First-principles data

With vdW-DF-cx, we obtain for ordered SrHf$_{0.5}$Ti$_{0.5}$O$_3$ (#225) an atomic volume of 12.9 Å³/atom.
With PBEsol, we obtain for Pd$_2$Pt$_2$Al$_3$Ge (#1) an atomic volume of 14.5 Å³/atom.
With LDA, we obtain for PtS$_2$ (#164) an atomic volume of 16.5 Å³/atom. In experiments on it, the volume is 18.26 Å³/atom (diffraction).
With PBEsol, we obtain for NbW$_2$ZrSi$_4$ (#6) an atomic volume of 15.1 Å³/atom.
With LDA, we obtain for ordered Ga$_{0.6}$Al$_{0.4}$As$_{0.6}$P$_{0.4}$ (#8) an atomic volume of 21.2 Å³/atom.
With SevenNet-l3i5 (machine-learned potential), we obtain for KYF$_4$ (#166) an atomic volume of 16.6 Å³/atom. As measured, KYF4 (P32) has a volume of 16.39 Å³/atom (293 K, diffraction).
With CHGNet 0.3.0 (machine-learned potential), we obtain for Al$_3$As$_2$Sb (#156) an atomic volume of 25.3 Å³/atom.
Calculations on LaYSc$_2$O$_6$ (#121) with MACE-MPA-0 (machine-learned potential) yield an atomic volume of 13.0 Å³/atom.
Calculations on WP (P-6m2) with PET-MAD-S 1.6 (machine-learned potential) yield an atomic volume of 14.5 Å³/atom. Experimentally, WP (Pnma) has a volume of 14.39 Å³/atom (diffraction).
Calculations on TaSi (#65) with PW91 yield an atomic volume of 15.9 Å³/atom.
Calculations on ordered Cs$_{0.5}$Na$_{0.5}$Cl (#166) with PBE yield an atomic volume of 32.4 Å³/atom.
With PBE, we obtain for ordered Sc$_{0.75}$In$_{0.25}$N (#166) an atomic volume of 11.9 Å³/atom.
With r2SCAN+D3(BJ), we obtain for ordered Hf$_{0.5}$Zr$_{0.5}$MoS$_4$ (#6) an atomic volume of 19.8 Å³/atom.
With PBEsol, we obtain for SnPbPCl (#10) an atomic volume of 26.0 Å³/atom.
With PBE, we obtain for NiAg3Al6 (P-3m1) an atomic volume of 17.0 Å³/atom.
With WC, we obtain for Ta$_4$Nb$_2$AsPC$_4$ (#8) an atomic volume of 14.0 Å³/atom.
With AM05, we obtain for ordered Ba$_{0.5}$Sr$_{0.5}$ZrO$_3$ (#38) an atomic volume of 14.4 Å³/atom.
With r2SCAN, we obtain for zinc-blende HgTe an atomic volume of 35.5 Å³/atom. Experimentally, HgTe (F-43m) has a volume of 33.50 Å³/atom (diffraction).
Calculations on Zn3CdSe4 (P-43m) with r2SCAN yield an atomic volume of 24.2 Å³/atom.
Calculations on Mo$_2$WGeSi$_5$ (#8) with PBE yield an atomic volume of 14.0 Å³/atom.
Calculations on Cs$_2$Pt$_3$S$_4$ (#69) with PBEsol yield an atomic volume of 26.4 Å³/atom. As measured, it has a volume of 26.22 Å³/atom (diffraction).
With GFN1-xTB (tight binding), we obtain for ordered Ga$_{0.75}$Al$_{0.25}$N (#6) an atomic volume of 12.8 Å³/atom.
Calculations on In$_4$Al$_2$As$_5$N (#8) with PET-MAD-S 1.6 (machine-learned potential) yield an atomic volume of 23.9 Å³/atom.
With PBE, we obtain for ordered Mg$_2$Sn$_{0.25}$Si$_{0.5}$Ge$_{0.25}$ (#139) an atomic volume of 22.7 Å³/atom.
Calculations on TiSnS$_4$ (#74) with PBEsol yield an atomic volume of 21.1 Å³/atom.
Calculations on ordered Cd$_{0.5}$Zn$_{0.5}$S$_{0.5}$Se$_{0.5}$ (#156) with Stillinger-Weber (force field) yield an atomic volume of 23.8 Å³/atom.
Calculations on SnSe$_2$ (#227) with SevenNet-l3i5 (machine-learned potential) yield an atomic volume of 28.5 Å³/atom. Experiment gives SnSe2 (P-3m1) a volume of 25.74 Å³/atom (diffraction).
With MACE-MPA-0 (machine-learned potential), we obtain for CdInAlO$_4$ (#74) an atomic volume of 12.5 Å³/atom.
With PBE, we obtain for wurtzite GaP an atomic volume of 20.8 Å³/atom. In the lab, GaP (F-43m) shows a volume of 20.24 Å³/atom (diffraction).
Calculations on Mo$_2$CSi (#187) with SevenNet-0 (machine-learned potential) yield an atomic volume of 12.9 Å³/atom.
Calculations on ordered Sn$_{0.2}$Si$_{0.1}$Ge$_{0.7}$C (#5) with GFN1-xTB (tight binding) yield an atomic volume of 12.4 Å³/atom.
Calculations on BiAsN$_2$F$_2$ (#15) with PBE+D3(BJ) yield an atomic volume of 15.6 Å³/atom.